{"compound": "monoclinic ZrO2 (001) surface", "space_group": "P21/c", "system": "10.6-Å-thick slab", "lab value": "ZrO2 (monoclinic, P21/c): mean surface energy = 3.4 J/m² (surface enthalpy, anhydrous surface, averaged over facets, calorimetry on nanoparticles)", "method": "DFT-PBE", "surface energy [J/m2]": 1.20}
{"compound": "ordered SnS1.75Se0.25", "space_group": "Cm", "method": "MACE-MPA-0+D3(BJ) (machine-learned potential)", "formation energy [eV/atom]": -0.53}
{"compound": "Pb3ZrTi2O9", "space_group": "Cmm2", "system": "aluminum atom occupying a titanium lattice site, on 1 of 4 sublattice sites", "method": "DFT-PBE", "lattice constant a [Å]": 5.502, "lattice constant b [Å]": 16.51, "lattice constant c [Å]": 4.672, "mean distance from the doped site to its nearest neighbour [Å]": 1.802, "change in volume per atom [%]": -1.147}
{"compound": "K2PtH4", "space_group": "I4/mmm", "system": "(100) surface, 11.4 Å film", "method": "DFT-PBEsol", "distance between the film's outermost nuclei [Å]": 10.60, "shortest distance between two atoms [Å]": 1.638}
{"compound": "K2AgBi", "space_group": "Cmcm", "method": "DFT-r2SCAN", "calculated band gap [eV]": 1.08}
{"compound": "Sr2AlIn3S8", "space_group": "Pm", "method": "DFT-PBE", "energy of mixing from SrIn2S4 and SrAl2S4 in the Cccm structure [meV/atom]": 8.472}
{"compound": "In4Al3GaS2Se6", "space_group": "P3m1", "method": "PBE+D3(BJ)", "density [g/cm³]": 4.605, "mean distance to the nearest neighbour [Å]": 2.528, "lattice constant a [Å]": 3.826, "lattice constant c [Å]": 32.64, "mean distance from Ga to its 4 nearest neighbours [Å]": 2.523, "mean distance from Al to its 4 nearest neighbours [Å]": 2.477}
{"compound": "PaPt3", "space_group": "P63/mmc", "system": "(0001) surface, 5.0 Å film", "method": "DFT-PBEsol", "density of states within about 0.2 eV of the Fermi level [states/eV per atom]": 0.567}
{"compound": "HfGeO4", "space_group": "I41/a", "system": "(001) surface, 10.6 Å film", "method": "DFT-PBEsol", "electron affinity [eV]": 3.94}
{"compound": "Li3Sb (110) surface", "space_group": "Fm-3m", "system": "9.2-Å-thick slab", "lab value": "Li3Sb (α, Na3As type, P63/mmc): ionisation energy = 3.9 eV (photoemissive threshold)", "method": "DFT-PBEsol", "ionization potential [eV]": 3.79}
{"compound": "RbNa3Li4O4", "space_group": "Pm", "method": "DFT-PBEsol", "formation energy [eV/atom]": -1.46}
{"compound": "NbMoCN", "space_group": "P3m1", "method": "PET-MAD-S 1.6 (machine-learned potential)", "elastic constant C44 [GPa]": 142.7, "Poisson's ratio (Hill average)": 0.261}
{"compound": "α-Ga2O3", "system": "neutral oxygen-site vacancy, Ga-rich limit, 40-atom supercell", "method": "PBE+D3", "remark": "doubtful: it includes the strain energy of another functional's geometry", "formation energy [eV]": 1.47}
{"compound": "ordered Hf0.5Zr0.5O2", "space_group": "Pc", "system": "neutral hydrogen in an interstitial position, 24-atom supercell, referenced to the pure elements", "method": "DFT-PBEsol", "formation energy [eV]": 2.05}
{"compound": "12R-PbI2", "space_group": "R-3m", "system": "nanosheet, 3 ML", "method": "PBE+D3", "electron affinity [eV]": 3.79}
{"compound": "InAlNSb", "space_group": "P3m1", "method": "DFT-PBEsol", "formation energy [eV/atom]": 0.01}
{"compound": "Sb2Te3", "space_group": "R-3m", "system": "nanosheet, 2 ML", "method": "PBE+D3(BJ)", "cleavage energy [J/m2]": 0.48}
{"compound": "In3AsSb2 (010) surface", "space_group": "Imm2", "system": "20.3-Å-thick slab", "method": "PBE+D4", "ionization potential [eV]": 4.53}
{"compound": "molysite (FeCl3)", "space_group": "R-3", "lab value": "ordered moment = 4.3 μB (for Fe, 4.2 K, neutron diffraction)", "method": "optB88-vdW", "remark": "not the ground state", "largest spin moment on one atom [μB]": 3.840}
{"compound": "ε-Ag3Sn", "space_group": "Pmmn", "system": "(100) surface, 4.8 Å film", "method": "DFT-r2SCAN", "remark": "doubtful: it includes the strain energy of another functional's geometry", "surface energy [J/m2]": 0.65}
{"compound": "NbWMoSi6", "space_group": "Fmm2", "system": "neutral oxygen in an interstitial position, 27-atom supercell, referenced to the pure elements", "method": "DFT-PBEsol", "formation energy [eV]": 0.20}
{"compound": "Li2Pd3Pt9Cd2", "space_group": "Fmm2", "method": "DFT-PBEsol", "density of states within about 0.4 eV of the Fermi level [states/eV per atom]": 0.754, "energy of mixing from LiPt6Cd and LiPd6Cd in the P4/mmm structure [meV/atom]": -2.567}
{"compound": "CoAgCu2Al6", "space_group": "P3m1", "system": "neutral Al vacancy (next to 1 Ag, 6 Al, 1 Co and 3 Cu), 30-atom cell, from the pure elements", "method": "revPBE", "remark": "doubtful: it includes the strain energy of another functional's geometry", "formation energy [eV]": 1.25}
{"compound": "FeTi2S4 (001) surface", "space_group": "C2/m", "system": "5.1-Å-thick slab", "method": "DFT-PBEsol", "work function [eV]": 5.14}
{"compound": "CdZn5O6", "space_group": "P3m1", "system": "neutral cadmium-site vacancy, simulation box of 48 atoms", "method": "DFT-r2SCAN", "remark": "doubtful: the moment doesn't fit the electron count, so bands are partly filled on this k-mesh", "net spin moment of the cell [μB]": 1.627, "largest spin moment on one atom [μB]": 0.500}
{"compound": "face-centered cubic Au (001) surface", "system": "4.1-Å-thick slab", "method": "DFT-PBEsol", "density of states within about 0.2 eV of the Fermi level [states/eV per atom]": 0.372}
{"compound": "ordered Hf0.5Ti0.5O2 (010) surface", "space_group": "Pc", "system": "14.8-Å-thick slab", "method": "MACE-MPA-0 (machine-learned potential)", "surface energy [J/m2]": 1.23}
{"compound": "Li3Cl2I", "space_group": "I4/mmm", "method": "DFT (LDA)", "volume [Å³/atom]": 19.2}
{"compound": "low kalsilite (KAlSiO4)", "system": "iron atom occupying a silicon lattice site, on 1 of 6 sublattice sites", "method": "DFT-r2SCAN", "lattice constant a [Å]": 5.163, "lattice constant c [Å]": 8.867, "mean distance from the doped site to its 4 nearest neighbours [Å]": 1.783, "change in volume per atom [%]": 1.458}
{"compound": "HgSnSe3", "space_group": "P3m1", "system": "nanosheet, 2 ML", "method": "PBEsol+D3", "density of states within about 0.2 eV of the Fermi level [states/eV per atom]": 0.434}
{"compound": "ZrRuP", "space_group": "Pnma", "method": "DFT-PBEsol", "formation energy [eV/atom]": -1.22}
{"compound": "Mo3S4Se2", "system": "arsenic atom occupying a sulfur lattice site (site 4 of 4) in a sheet, on 1 of 12 sublattice sites", "method": "r2SCAN+D3(BJ)-ATM", "remark": "doubtful", "work function [eV]": 6.04}